First-principles data

## A15 Cr3Ir
DFT (PBE) results
lattice parameter a: 4.670 Å
experiment: a = 4.678 Å (A15)

## cesium tetrachlorocuprate in Pnma
DFT (PBEsol) results
lattice parameter a: 9.739 Å
b lattice parameter: 7.528 Å
cell length c: 12.121 Å
experiment: a = 9.76, b = 7.609, c = 12.397 Å (diffraction, on the paper's own axes)

## nickel sulfate in Cmcm
PBE+D3 results
remark: D3 may have made this false
lattice parameter a: 5.194 Å
b lattice parameter: 7.882 Å
cell length c: 6.313 Å
experiment: a = 5.155, b = 7.842, c = 6.338 Å (diffraction, on the paper's own axes)

## KAg11V4O16 in Pbca
PBE0 results
lattice parameter a: 10.452 Å
b lattice parameter: 17.167 Å
cell length c: 10.743 Å

## Sb2O5 in C2/c
rev-vdW-DF2 results
lattice parameter a: 12.801 Å
b lattice parameter: 4.856 Å
cell length c: 5.486 Å
crystallographic angle β: 103.71 °
experiment: a = 12.65, b = 4.78, c = 5.42 Å (powder, X-ray diffraction, on the paper's own axes)

## CoS2 in Pa-3
PBE+D3 results
lattice parameter a: 5.434 Å
experiment: a = 5.535 Å

## Ta in Im-3m
r²SCANh results
lattice parameter a: 3.300 Å
experiment: a = 3.303 Å (bcc, 85 K, powder X-ray diffraction)

## LiNb3O8 in P21/c
r²SCAN+D4 results
lattice parameter a: 7.468 Å
b lattice parameter: 5.011 Å
cell length c: 15.287 Å
crystallographic angle β: 107.37 °
experiment: a = 7.459, b = 5.034, c = 15.27 Å (crystal structure determination, on the paper's own axes)

## Na3MoO4Cl in P4/nmm
hybrid DFT (HSE06) results
lattice parameter a: 7.509 Å
cell length c: 5.350 Å
experiment: a = 7.494, c = 5.341 Å (296 K, diffraction)

## defect chalcopyrite HgGa2S4 in I-4
HSE06+D3 results
lattice parameter a: 5.479 Å
cell length c: 10.162 Å
experiment: a = 5.507, c = 10.23 Å (tetragonal)

## KAsSe2 in Cc
r²SCAN+D4 results
lattice parameter a: 7.766 Å
b lattice parameter: 10.553 Å
cell length c: 12.707 Å
crystallographic angle β: 108.53 °

## potassium ytterbium tungstate in C2/c
rVV10 results
lattice parameter a: 10.788 Å
b lattice parameter: 10.376 Å
cell length c: 7.568 Å
crystallographic angle β: 130.90 °